Computed values

Crystal & Space group & System & observed & Method & Remark & Result \\
\hline
Mn2Fe2CoNi3 & P4mm & - & - & PET-OMat-S (machine-learned potential) & - & Voigt–Reuss–Hill shear modulus 84.76 GPa; polycrystalline Young's modulus (Hill) 205.4 GPa; C11 248.6 GPa; C12 -22.53 GPa; C13 106.7 GPa; C33 243.4 GPa \\
Al2MoO6 & P42/mnm & - & - & PBE & - & ρ 4.599 g cm⁻³; ⟨dNN⟩ 1.900 Å; cell parameter a 4.536 Å; lattice parameter c 8.631 Å; mean distance between the aluminum site and the 6 closest atoms 1.924 Å \\
AlGa5Se6 & - & sheet, in-plane strain: -1.5%, biaxial & - & PBE & - & ⟨dNN⟩ 2.465 Å; vertical height h between the lowest and highest atoms 4.900 Å; smallest first-neighbour distance of gallium 2.475 Å; maximum distance from Ga to its first-shell neighbors 2.519 Å \\
layered perovskite Sr2TiO4 & - & at p = 4 GPa & Sr2TiO4 (I4/mmm) at ambient pressure: density = 4.7 g/cm³; Sr2TiO4 (tetragonal layered perovskite, I4/mmm) at ambient pressure: a = 3.876, c = 12.561 Å (powder, from SrCO3 + TiO(OH)2, annealed 1100 C, X-ray diffraction) & PBE & - & cell parameter a 3.882 Å; lattice parameter c 12.53 Å; ρ 5.049 g cm⁻³; ⟨dNN⟩ 2.100 Å; mean distance between the titanium site and the 6 closest atoms 1.959 Å \\
TiSiO4 & F-43m & - & - & PBE & - & atomic volume 20.9 Å^3/atom \\
D03 Fe3Ge & - & - & - & PBEsol & doubtful & average DOS within approximately ±0.2 eV of the Fermi level 0.774 states/eV per atom \\
rock-salt VC & Fm-3m & - & - & MACE-MPA-0 (machine-learned potential) & without LO-TO splitting & highest-frequency Γ mode without LO–TO splitting 468 cm^-1 \\
PbF2 & P212121 & - & - & PBEsol & - & average electron effective mass 0.72 mₑ \\
Cs2AgInCl6 double perovskite & - & at p = 2 GPa & Cs2AgInCl6 (Fm-3m) at ambient pressure: volume = 28.68 Å³/atom (213 K, diffraction) & revPBE & - & atomic volume 29.6 Å^3/atom \\
B2 CsI & - & -3.6% biaxial strain in (110), no Poisson relaxation & unstrained CsI (CsCl type, Pm-3m): band gap = 6.1 eV & GW (G₀W₀@LDA) & - & calculated minimum direct energy gap 5.705 eV \\
cubic Na3PSe4 & I-43m & - & - & PET-OMat-S (machine-learned potential) & - & atomic volume 25.1 Å^3/atom \\
YOs4Sb12 & Im-3 & - & - & PET-OMAD-S (machine-learned potential) & - & polycrystalline P-wave velocity 4.035 km/s; polycrystalline shear wave velocity 2.146 km/s; Debye temperature ΘD from the average sound velocity 248.7 K \\
ZrTi3O8 & Cm & -2% biaxial strain in the (100) plane & - & PBE & - & calculated minimum direct energy gap 3.000 eV \\
ordered In0.5Ga0.5P0.5As0.5 & Pmm2 & - & - & PBE & - & atomic volume 25.5 Å^3/atom \\
Pb3SeO6 & Cmcm & - & - & rev-vdW-DF2 & - & cell parameter a 10.60 Å; unit-cell edge length b 12.28 Å; lattice parameter c 5.954 Å; ρ 6.830 g cm⁻³; ⟨dNN⟩ 1.989 Å \\
YF3 & Pnma & - & volume = 11.95 Å³/atom (diffraction) & PBE & - & atomic volume 12.9 Å^3/atom \\
ordered Hf0.75Zr0.25O2 & Amm2 & -0.75% (010) biaxial strain & - & PET-OMAD-S (machine-learned potential) & - & atomic volume 10.8 Å^3/atom \\
Ni2GeTi & Pmmn & - & - & MACE-MPA-0 (machine-learned potential) & - & B0 163 GPa \\
CoRh2 & Fm-3m & - & - & PBEsol & - & ρ 10.04 g cm⁻³; ⟨dNN⟩ 2.423 Å; cell parameter a 5.595 Å; mean distance between the rhodium site and the 4 closest atoms 2.423 Å \\
InAlO3 & R32 & - & - & PBE & doubtful & harmonic average of the effective mass of holes over crystal directions 1.888 mₑ \\
wurtzite ZnTe & P63mc & - & volume = 27.59 Å³/atom (diffraction) & bond-order (force field) & - & atomic volume 27.4 Å^3/atom \\
B2 CoAl & Pm-3m & on the lattice of CoFe & - & r2SCAN & - & average DOS within approximately ±0.2 eV of the Fermi level 0.387 states/eV per atom; degree of spin polarisation around EF 61.51 %; largest local magnetic moment (spin contribution) 0.193 μB \\
NbCr3C4 & Pmmm & - & - & PBEsol & - & average DOS within approximately ±0.2 eV of the Fermi level 0.841 states/eV per atom; degree of spin polarisation around EF 45.05 %; largest local magnetic moment (spin contribution) 1.559 μB \\
Zn2HfSiO6 & R3 & - & - & PBEsol & - & formation energy -2.44 eV atom⁻¹ \\